{"compound": "(010)-oriented monoclinic In4AsSb3 surface", "space_group": "C2/m", "system": "t_film = 4.2 Å", "method": "r2SCAN+D3(BJ)-ATM", "work function [eV]": 4.67}
{"compound": "Pd3Ag4", "space_group": "Immm", "system": "(100) surface, 5.6 Å film", "method": "DFT-PBEsol", "work function [eV]": 4.71}
{"compound": "TiRu3RhAl3", "space_group": "P4mm", "system": "(110) surface, 4.2 Å film", "method": "DFT (r2SCAN)", "work function [eV]": 4.70}
{"compound": "(100)-oriented tetragonal BaAuIn2Ge surface", "space_group": "I4mm", "system": "t_film = 4.7 Å", "method": "HSEsol", "work function [eV]": 3.68}
{"compound": "ScZrRuIr", "space_group": "F-43m", "system": "(110) surface, 11.4 Å film", "method": "DFT-PBEsol", "work function [eV]": 4.22}
{"compound": "BaYPd2Ga2", "space_group": "P-3m1", "system": "(11-20) surface, 9.0 Å film", "method": "r2SCAN+SOC", "work function [eV]": 3.14}
{"compound": "(110)-oriented tetragonal Ge2C surface", "space_group": "I41/amd", "system": "t_film = 7.4 Å", "method": "r2SCAN+rVV10", "work function [eV]": 5.23}
{"compound": "BaCa3Pd", "system": "film, in (10-10) orientation,, ~14 Å thick, indexed on the ordered crystal's axes, outermost Ba replaced by Sr", "method": "hybrid DFT (HSE06)", "work function [eV]": 2.74}
{"compound": "(100)-oriented tetragonal Sc2CuGa2 surface", "space_group": "P4/mbm", "system": "t_film = 9.7 Å", "method": "hybrid DFT (HSE06)", "work function [eV]": 3.27}
{"compound": "(110)-oriented tetragonal Y5PtTe4 surface", "space_group": "I4/mmm", "system": "t_film = 11.9 Å", "method": "hybrid DFT (HSE06)", "work function [eV]": 3.10}
{"compound": "(110)-oriented cubic MgRhPdZn surface", "space_group": "F-43m", "system": "t_film = 4.3 Å", "method": "DFT (r2SCAN)", "work function [eV]": 4.25}
{"compound": "(0001)-oriented rhombohedral CoNi2Al4 surface", "space_group": "R-3m", "system": "t_film = 12.9 Å", "method": "SCAN+rVV10", "work function [eV]": 4.44}
{"compound": "(100)-oriented tetragonal LaRuPdSi2 surface", "space_group": "I-4m2", "system": "t_film = 12.3 Å", "method": "vdW-DF2", "work function [eV]": 3.86}
{"compound": "(110)-oriented tetragonal Hf2Pt2InSb surface", "space_group": "I-42d", "system": "t_film = 6.7 Å", "method": "r2SCAN+D3(BJ)", "work function [eV]": 4.36}
{"compound": "(100)-oriented tetragonal TiPt2Cu surface", "space_group": "I4/mmm", "system": "t_film = 3.9 Å", "method": "TASK", "work function [eV]": 4.71}
{"compound": "(110)-oriented cubic V3W surface", "space_group": "Fm-3m", "system": "t_film = 8.5 Å", "method": "DFT (r2SCAN)", "work function [eV]": 4.83}
{"compound": "(0001)-oriented rhombohedral Ru surface", "space_group": "R-3m", "system": "t_film = 17.1 Å", "method": "DFT (r2SCAN)", "work function [eV]": 5.01, "experimental value": "Ru (P63/mmc): work function = 5.4 eV ((0001) face)"}
{"compound": "Ca3Pd2Au", "system": "film, in (110) orientation,, ~7 Å thick, outermost Au replaced by Hg", "method": "DFT (r2SCAN)", "work function [eV]": 3.08}
{"compound": "WMo3", "space_group": "Fm-3m", "system": "(110) surface, 6.7 Å film", "method": "r2SCAN+SOC", "work function [eV]": 4.69}
{"compound": "CaNiSi2", "space_group": "Cmcm", "system": "(001) surface, 7.8 Å film", "method": "hybrid DFT (HSE06)", "work function [eV]": 4.14}
{"compound": "(110)-oriented tetragonal LaYInGa surface", "space_group": "P4mm", "system": "t_film = 10.4 Å", "method": "DFT-PBEsol", "work function [eV]": 3.20}
{"compound": "(100)-oriented tetragonal TaNb2Mo5 surface", "space_group": "I4/mmm", "system": "t_film = 11.2 Å", "method": "hybrid DFT (HSE06)", "work function [eV]": 4.54}
{"compound": "Ti4InSnC2", "space_group": "P-6m2", "system": "(11-20) surface, 6.2 Å film", "method": "DFT (LDA)", "work function [eV]": 3.77}
{"compound": "Zr3TiS8", "system": "neutral S vacancy (next to 3 Zr) in a sheet, cell size N_atoms = 36", "method": "r2SCAN+D3(BJ)-ATM", "remark": "doubtful: the run may have ended in a false, metastable or unconverged electronic or spin state", "work function [eV]": 5.29}
{"compound": "(010)-oriented monoclinic Au3Sn2Bi surface", "space_group": "P21/m", "system": "t_film = 8.4 Å", "method": "WC", "work function [eV]": 4.14}
{"compound": "(11-20)-oriented trigonal Zr3Ta2AlC2 surface", "space_group": "P3m1", "system": "t_film = 7.9 Å", "method": "DFT-PBEsol", "work function [eV]": 3.34}
{"compound": "(110)-oriented cubic Cs2RuCl6 surface", "space_group": "Fm-3m", "system": "t_film = 10.7 Å", "method": "DFT-PBEsol", "work function [eV]": 5.66}
{"compound": "Hf2CN", "space_group": "I41/amd", "system": "(001) surface, 9.1 Å film", "method": "DFT-PBEsol", "remark": "doubtful", "work function [eV]": 2.99}
{"compound": "monoclinic Zr2Se3Te", "space_group": "Cm", "system": "two-dimensional structure, 2 layers thick", "method": "rVV10", "work function [eV]": 5.18}
{"compound": "(100)-oriented tetragonal Ba2Mn3As2O2 surface", "space_group": "I4/mmm", "system": "t_film = 7.8 Å", "method": "TM", "remark": "not the ground state", "work function [eV]": 3.02}
{"compound": "(100)-oriented tetragonal SrZnIn2Sn surface", "space_group": "I4mm", "system": "t_film = 7.1 Å", "method": "DFT (r2SCAN)", "work function [eV]": 3.81}
{"compound": "Ag5Al", "system": "film, in (10-10) orientation,, t_film ≈ 9 Å, surface ∥ parent {11-20}_hex, Cu replacing the outermost Ag", "method": "DFT-PBEsol", "work function [eV]": 4.57}